Simulation summary

hybrid DFT (HSE06) predicts that InScS2 (P6_3/mmc, no. 194) (-3% biaxial strain in the (0001) plane) (remark: without LO-TO splitting) has a highest zone-center phonon of 402 cm⁻¹.
DFT (PBEsol) predicts that SnRuNb6 (Pm-3, no. 200) has a Poisson's ratio (Hill average) of 0.315, a longitudinal speed of sound in a polycrystal of 5.777 km/s, a transverse speed of sound in a polycrystal of 3.000 km/s and an elastic Debye temperature of 386.0 K.
hybrid DFT (HSE06) predicts that GaB2P3 (P3m1, no. 156) (+1.6% biaxial strain in the (0001) plane) has a volume of 14.6 Å³ per atom.
hybrid DFT (HSE06) gives RbO3 (P2_1, no. 4) (remark: doubtful: it relaxed to a cell whose proportions differ from the given one's by over 8%) a formation energy of -0.36 eV per atom.
When Cr2FeS4 (cubic spinel, Fd-3m) at ambient pressure is measured, the highest zone-centre phonon is 380 cm⁻¹ (single crystal, FIR reflectivity). PET-OMat-S (machine-learned potential) gives Cr2FeS4 (C2/m, no. 12) (at 3 GPa) (remark: without LO-TO splitting) a highest zone-center phonon of 411 cm⁻¹.
HSEsol gives MoPt2-type Pt2V (-2.25% biaxial strain in the (010) plane) a lowest optical phonon at the zone centre (negative if imaginary) of 115.2 cm⁻¹.
DFT (r2SCAN) gives MgZn4S5 (I-4) an electron effective mass of 0.21 electron masses.
DFT (r2SCAN) gives SnSi5C4Ge2 (P3m1, no. 156) (remark: without LO-TO splitting) a highest zone-center phonon of 813 cm⁻¹.
When Mg0.5Zn0.5O (alloy) is measured, the band gap is 4.5 eV (film). hybrid DFT (HSE06) gives ordered Mg0.5Zn0.5O (C2/m, no. 12) (-2% uniaxial strain along [010]) a calculated band gap of 4.03 eV.
DFT (PBEsol) gives WBaO3 (Pm-3m, no. 221) a volume of 13.0 Å³ per atom.
PET-OMat-S (machine-learned potential) predicts that Hg3Zn3Se3STe2 (Cm) has a transverse speed of sound in a polycrystal of 1.668 km/s and an elastic Debye temperature of 182.2 K.
HSE12s+SOC predicts that ordered In1.5Al0.5Se3 (R3, no. 146) (on the lattice of In3AlS6) has a calculated band gap of 1.83 eV.